Computed values

crystal & symmetry & case & expt. & theory & remark & result \\
\hline
Ba₂Pt₂Al₃ & C2/m, monoclinic & - & - & hybrid DFT (HSE06) & - & bulk modulus B0 66 GPa \\
Pd12In3Sb & P4/mmm & neutral H interstitial, 32-atom cell, from the pure elements & - & rev-vdW-DF2 & doubtful: it includes the strain energy of another functional's geometry & ΔEf -0.2 eV \\
CsPbBr₃ & Cmcm, orthorhombic & - & - & DFT (LDA) & doubtful: it includes the strain energy of another functional's geometry & formation energy per atom -1.5 eV per atom \\
Ta₃VS₁₀ & Pm, monoclinic & - & - & PET-MAD-S 1.6+D3(BJ) (machine-learned potential) & - & formation energy per atom -0.8 eV per atom \\
PtPd5 & P-6m2 & Cd substituting for Pd (site 2 of 3), 1 in 45 & - & r2SCAN+rVV10 & - & electronic DOS in a window of about ±0.4 eV centered on the Fermi energy 1.700 states/eV per atom \\
SrCaAuSi₃ & Fmmm, orthorhombic & neutral Ca-on-Sr antisite defect, 24-atom cell & - & MS-B86bl & - & electronic DOS in a window of about ±0.4 eV centered on the Fermi energy 0.199 states/eV per atom \\
tetragonal AgInS₂ & - & Nb incorporated on the Ag sublattice, 1 in 8 & - & r2SCAN+rVV10 & doubtful: the moment doesn't fit the electron count, so bands are partly filled on this k-mesh & net spin magnetic moment per cell 0.883 Bohr magnetons; largest atomic spin magnetic moment 0.755 Bohr magnetons \\
AgGeSiP₃ & Cm, monoclinic & (010) facet, 7.5 Å film & - & MS-B86bl & doubtful: it includes the strain energy of another functional's geometry & surface energy σ 0.5 J/m2 \\
LaGaOS₂ & Pbcm, orthorhombic & - & - & DFT (r2SCAN) & - & unit-cell parameter a 5.790 angstrom; cell length b 11.51 angstrom; c 5.574 angstrom \\
InGaSSe & - & Pb incorporated on the Ga sublattice in a sheet, 1 in 9 & - & r2SCAN+rVV10 & - & EA 5.1 eV \\
MnBi2S4 & C2/m & neutral S-on-Mn antisite (site 1 of 2), 28-atom cell, from the pure elements & - & DFT (LDA) & not the ground state; doubtful: it includes the strain energy of another functional's geometry & ΔEf 1.0 eV \\
AlGeP & P3m1, trigonal & (112̄0) facet, 9.8 Å film & - & PET-OMAD-S+D3(BJ) (machine-learned potential) & - & surface energy σ 1.3 J/m2 \\
ZrTiAu₂In₄ & Cmmm, orthorhombic & - & - & DFT-PBEsol & - & calculated electronic band gap 0.0 eV \\
Ba3Au9Sn2 & C2/m & neutral Sn vacancy, 28-atom cell & - & r2SCAN+SOC & - & electronic DOS in a window of about ±0.4 eV centered on the Fermi energy 0.363 states/eV per atom \\
GaAl2Te3 & C2/m & Cd substituting for Al (next to 1 Al and 3 Te), 1 in 12 & - & HISS & - & largest atomic spin magnetic moment 0.210 Bohr magnetons \\
CaTiIr₂Ge & I4̄m2, tetragonal & (100) facet, 8.1 Å film & - & mBEEF & doubtful: it includes the strain energy of another functional's geometry & surface energy σ 1.5 J/m2 \\
scheelite LaNbO₄ & - & - & LaNbO4 (monoclinic fergusonite, C2/c): band gap 4.35 eV (powder, UV-vis diffuse reflectance) & DFT-PBEsol & - & calculated width of the largest electronic gap close to EF 4.142 eV; calculated energy gap between occupied and unoccupied states 4.142 eV \\
Hg₂Zn₇CdS₄Se₆ & Cm, monoclinic & - & - & DFT-PBEsol & - & formation energy per atom -0.6 eV per atom \\
Zr12In3Ga & P4/mmm & neutral Zr vacancy (site 2 of 5), 32-atom cell & - & hybrid DFT (HSE06) & - & electronic DOS in a window of about ±0.4 eV centered on the Fermi energy 0.719 states/eV per atom \\
Ag₃Au₃In₂ & C2, monoclinic & - & - & DFT (r2SCAN) & - & excess enthalpy over a mechanical mixture of I4/mmm Ag₃In and I4/mmm Au₃In -41.47 meV per atom \\
Hf6PtAl2 & P-62m & - & - & DFT-PBEsol & - & electronic DOS in a window of about ±0.4 eV centered on the Fermi energy 0.844 states/eV per atom \\
gamma-Mg₂GeO₄ & - & - & volume 10.01 Å³/atom (diffraction) & rigid-ion Morse (force field) & - & cell volume per atom 10 Å³/atom \\
SnSi₃CGe₃ & Amm2, orthorhombic & (010) facet, 8.2 Å film & - & hybrid DFT (HSE06) & - & electronic DOS in a window of about ±0.2 eV centered on the Fermi energy 0.297 states/eV per atom \\
SnGe₃ & C2, monoclinic & (100) facet, 16.7 Å film, hydrogen-capped & - & hybrid DFT (HSE06) & doubtful: it includes the strain energy of another functional's geometry & γ (relative to bulk and molecular H₂) 0.325 J/m2 \\
Ge9S9AsSe8 & - & sheet, close pair & - & DFT (LDA) & doubtful: it includes the strain energy of another functional's geometry & pair interaction energy E_int (negative values indicate attraction) -1.233 eV \\
Y₃Sc₃SiSe₃S₂ & P1, triclinic & - & - & DFT-PBEsol & - & cell volume per atom 21 Å³/atom \\
Ta₆PdPt & Pm3̄, cubic & - & - & PBEsol+DMFT & - & calculated electronic band gap 0.0 eV \\
AgIn₃Sb₂Te₂ & P4̄m2, tetragonal & - & - & DFT (LDA) & - & Voigt–Reuss–Hill shear modulus 18.20 GPa; modulus of elasticity (Hill average) 48.39 GPa; c11 75.76 GPa; c12 26.90 GPa; c13 39.52 GPa \\
Cs₄BeP₂ & R3̄m, rhombohedral & (112̄0) facet, 6.0 Å film & - & HLE17 & - & EA 1.2 eV \\
FePd3 & I4/mmm & (100) surface, 3.8 Å film & - & DFT (r2SCAN) & - & surface energy σ 1.7 J/m2 \\
Co₂NiCuAl₄ & P4/mmm, tetragonal & - & - & BEEF-vdW & - & electronic DOS in a window of about ±0.4 eV centered on the Fermi energy 0.490 states/eV per atom; spin polarization near the Fermi level -12.81 %; largest atomic spin magnetic moment 0.553 Bohr magnetons \\
ScPt₄Al₃ & R3̄m, rhombohedral & - & - & DFT (r2SCAN) & - & unit-cell parameter a 4.279 angstrom; c 23.70 angstrom \\